Computed values

WMoSe2Te2 [P-6m2]; GW (G0W0@LDA) (remark: doubtful); calculated VBM–CBM gap 1.08 eV
altaite (lead(II) telluride), biaxial ε∥ = +2.4%, (111) plane; GW (G0W0@PBE); calculated VBM–CBM gap 0.57 eV [observed: unstrained PbTe (Fm-3m): band gap 0.3 eV (298 K)]
HfZr3CN3 [P3m1]; WC; calculated VBM–CBM gap 0.00 eV
KCoO2 [Cmme], (110)-plane biaxial strain: +2%, cell clamped out of plane; GGA-PBEsol; calculated VBM–CBM gap 0.49 eV
PtSTe [F-43m]; DFT-LDA; calculated VBM–CBM gap 0.57 eV
TiWO5 [Amm2], -1.6% uniaxial strain along [010]; BLYP; calculated VBM–CBM gap 0.00 eV
KBa4P3O [I4/mcm]; HSEsol; calculated VBM–CBM gap 1.92 eV
Ta2Mo4CN5 [P3m1], (0001)-plane biaxial strain: +2%, cell clamped out of plane; GGA-PBEsol; calculated VBM–CBM gap 0.00 eV
Sn2GeTe3 [P-3m1]; HSE06@PBE; calculated VBM–CBM gap 0.36 eV
SiGe2N4 [P21/m], applied [001]–[010] shear of +6.75%; PBE+D3; calculated VBM–CBM gap 2.74 eV
KV2O5 [Pmmn]; HSE03; calculated VBM–CBM gap 1.03 eV
wurtzite MgO [P63mc]; rSCAN; calculated VBM–CBM gap 4.24 eV [observed: MgO (Fm-3m): band gap 7.77 eV (reflectance)]
Sn2PNCl2, 2D sheet; HSE06@PBE; calculated VBM–CBM gap 1.48 eV
Ba2HfZrO6 [P4/mmm], using the Pb2HfZrO6 cell parameters; GGA-PBEsol; calculated VBM–CBM gap 3.30 eV
PtNiGe2 [P21/c], uniaxial strain ε = -3.6% along [001]; r²SCAN; calculated VBM–CBM gap 0.00 eV
theta-aluminum oxide, biaxial ε∥ = +1%, (001) plane; HSE06@PBE; calculated VBM–CBM gap 6.16 eV [observed: unstrained Al2O3 (θ, C2/m): band gap 7.4 eV]